DFT results

Within r2SCAN meta-GGA, V$_{Pb}^{×}$ in Ba$_{3}$HfPb$_{2}$O$_{9}$ (P4/mmm) (cell size N$_{atoms}$ = 30) (remark: doubtful) is found to have a density of states within about 0.4 eV of the Fermi energy of 0.508 states/eV per atom.

Within DFT-LDA, NbNiSi (F-43m) is found to have a cell length a of 5.568 angstrom, a density of 6.914 g/cm^3, a mean NN distance of 2.411 angstrom and a minimum nearest-neighbour distance of 2.411 angstrom.

ordered Ta$_{0.5}$Nb$_{0.5}$C (R-3m) was studied in DFT (PBEsol), where its cell length a equals 3.142 angstrom, its c equals 15.41 angstrom, its density equals 11.26 g/cm^3, its mean NN distance equals 2.217 angstrom and its minimum nearest-neighbour distance equals 2.211 angstrom.

Within DFT-LDA, the (10-10) surface of wurtzite CdTe (P63mc) (3.9 Å film) is found to have a theoretical band gap of 1.7 eV. Experiment gives CdTe (P63mc) a band gap of 1.47 eV (film, UV-Vis absorption).